{"formula": "tetragonal CuCsC2", "sg": "P42/mmc", "experimental value": "highest zone-centre phonon 1945 cm⁻¹ (powder, Raman)", "xc": "r2SCAN+D3(BJ)", "remark": "without LO-TO splitting", "highest optical phonon frequency at Γ [cm⁻¹]": 1990}